[r2SCAN] CaFeO3 (space group Pnma): formation energy per atom = -2.28 eV per atom
[r2SCAN] Yb2O2Se (ytterbium oxyselenide) (space group P-3m1): volume per atom = 16.6 Å3/atom; vs experiment: volume = 16.41 Å³/atom (diffraction)
[r2SCAN] SbI3Cl6 (space group C2/m), temperature: 300, doping: 20: Nv*K* for electrons (n = 10²⁰ cm⁻³, T = 300 K) = 0.7, peak σS² along the most favorable axis relative to σS² along the least favorable axis at equal n-type doping (300 K) = 13.6, complexity factor (p-type, 10²⁰ carriers/cm³, 300 K) = 0.1, ratio of the maximum p-type power factor along the best axis to the worst-axis power factor at the same carrier concentration and 300 K = 13.1
[an optimally tuned hybrid (PBE-based, with a spin-orbit correction)] Li2MgZrO4 (space group I-4m2): calculated difference between the minimum direct gap and the fundamental gap with the optimally tuned hybrid functional = 0.22 eV
[HSE06] RbMn3CrO8 (space group R-3m): calculated smallest direct gap = 2.99 eV
[r2SCAN+U] La2NiTcO6 (space group P21/c): highest magnetic moment on any atom = 1.64 Bohr magnetons, energy of the lowest non-ferromagnetic order relative to the ferromagnetic state = -105 meV per magnetic atom
[the Hubbard-I limit (on PBEsol, with multiplets scaled to measurement)] SmMgZn2 (space group Fm-3m): energy of the unoccupied 4f level above the Fermi level = 1.20 eV, Hubbard-I lanthanide valency = 3
[r2SCAN+rVV10] SrOs2As2 (space group I4/mmm): volume per atom = 19.9 Å3/atom
[r2SCAN] Cs2LiFe2S4 (space group C2): mass density = 3.68 g/cc, energy above the lowest-energy combination of other phases = -4 meV per atom, cohesive energy of the solid = 3.83 eV per atom
[r2SCAN] Pt8In2Si (space group P4/mmm): magnetization M = 0.00 μB/atom
[r2SCAN] Ba3SrI4F4 (space group P4mm): mass density = 5.20 g/cc, cohesive energy of the solid = 4.54 eV per atom
[HSEsol] CdGaAlS4 (space group P3m1): calculated smallest direct gap = 1.76 eV, mass density = 3.71 g/cc, energy above the lowest-energy combination of other phases = 101 meV per atom
[PBE] ErWB2 (space group Pnma): B0 = 195 GPa
[HSE06] TaSCl3 (space group P2/c): calculated smallest direct gap = 2.16 eV
[r2SCAN] LiMgH4 (space group P4/mmm): volume per atom = 8.1 Å3/atom
[PBEsol+DMFT at 600 K] MnV2O4 (space group Fd-3m), double counting: following, kelvin: 600: relative spectral weight of the magnetic ions at the poorer edge of that gap = 84 %
[r2SCAN] CsYCd2Te4 (space group P3m1): mass density = 5.27 g/cc, energy above the lowest-energy combination of other phases = 29 meV per atom, cohesive energy of the solid = 3.11 eV per atom
[r2SCAN] CaNi2Si (space group P63/mmc): B0 = 89 GPa
[r2SCANh] Li3TlO2 (space group C2/m): magnetization M = 0.00 μB/atom
[r2SCAN+U] SrCaFe2O5 (space group Cc): formation energy per atom = -2.44 eV per atom
[r2SCAN] FeOCl·H2O (space group P21): highest magnetic moment on any atom = 3.50 Bohr magnetons, Js = 0.00 T, energy of the lowest non-ferromagnetic order relative to the ferromagnetic state = -302 meV per magnetic atom
[HSEsol] Cs2CuAuCl6 (space group I4/mmm): calculated energy gap = 1.40 eV
[r2SCAN] Ni2VSi (space group I4/mmm): shear modulus of elasticity = 52 GPa, elastic modulus (E) = 143 GPa
[r2SCAN+U] CdNiTc2O6 (space group Pc): highest magnetic moment on any atom = 1.66 Bohr magnetons, Js = 0.00 T, energy of the lowest non-ferromagnetic order relative to the ferromagnetic state = -136 meV per magnetic atom
[r2SCAN] Be2(BF4)F3 (space group Imm2): mass density = 1.69 g/cc, cohesive energy of the solid = 5.27 eV per atom
[r2SCAN+U] Co2TeO6 (space group P312): highest magnetic moment on any atom = 3.03 Bohr magnetons, Js = 0.00 T, energy of the lowest non-ferromagnetic order relative to the ferromagnetic state = -38 meV per magnetic atom
[r2SCAN+U] LaCrTeO6 (space group P-31c): formation energy per atom = -2.40 eV per atom
[an optimally tuned hybrid] BeCO3 (space group Ama2): calculated energy gap = 10.21 eV
[PBE against the same structure] BiF3 (space group Fm-3m), compare: structure: energy with respect to the lower-energy polymorph reported for the trial (PBE) = 269 meV per atom
[HSE06] SrCuCrF7 (space group C2/c): calculated energy gap = 4.36 eV
[r2SCAN] HfCo2Si2 (space group I4/mmm), (112) surface, spin-restricted: E_vac − EF = 4.69 eV
[r2SCAN] KAgSe2 (space group Pmmm): volume per atom = 29.5 Å3/atom